Calculated properties

Within DFT (r2SCAN), Sc₃Os₂Si (Fd3̄m, no. 227) is found to have a mean atomic volume of 17.9 Å^3/atom.
Within DFT (PBE), ordered Fe₃Ga₀.₅Al₀.₅ (P4/mmm, no. 123) is found to have a mean atomic volume of 12.2 Å^3/atom.
Ti₅SiTe₂ (I4/mcm, no. 140) was studied in DFT (r2SCAN), where its K0 equals 129 GPa.
Within DFT (r2SCAN), anyuiite (AuPb₂) is found to have a mean atomic volume of 26.2 Å^3/atom. When AuPb2 (I4/mcm) is measured, the volume is 25.13 Å³/atom (diffraction).
K₂LiAlP₂ (P4̄m2, no. 115) was studied in r2SCANh, where its ΔHf equals -0.74 eV/atom.
MoB₂O₆ (I4₁, no. 80) was studied in DFT (PBE), where its mean atomic volume equals 27.9 Å^3/atom.
Ba₄CoO₅ (Cmcm, no. 63) was studied in DFT (r2SCAN), where its mean atomic volume equals 19.2 Å^3/atom.
Within DFT (r2SCAN), Sr₃P₂N₃ (Cmce, no. 64) is found to have a mean atomic volume of 18.7 Å^3/atom.
PaOF₂ (P6₃/mmc, no. 194) was studied in DFT (r2SCAN), where its ΔHf equals -3.98 eV/atom.
BaNi5Ga3 (Cmcm) was studied in DFT (r2SCAN), where its density equals 7.51 g/cm3, its signed distance to the hull of all other phases (positive above) equals 58 meV per atom, its cohesive energy equals 4.05 eV/atom and its density of states at the Fermi level equals 0.44 per eV per atom.
Nb₇Cu₆ (R3̄m, no. 166) was studied in DFT (r2SCAN), where its net magnetic moment μ equals 0.00 μB per atom.
Within DFT (r2SCAN), Na₃BiO₄ (C2/m, no. 12) is found to have an elastic shear modulus of 48 GPa and an E of 118 GPa.
RbMnBr3 (P63/mmc) was studied in r2SCAN+rVV10, where its computed band-gap energy equals 3.14 eV.
Cs2AgMnCl6 (I4/mmm) was studied in DFT (PBE), where its ΔHf equals -1.38 eV/atom.
Within r2SCAN+U, ilmenite-type calcium stannate is found to have a net magnetic moment μ of 0.00 μB per atom.
Fe₂Co₄ZnAs (P4/mmm, no. 123) was studied in DFT (r2SCAN), where its mean atomic volume equals 11.4 Å^3/atom.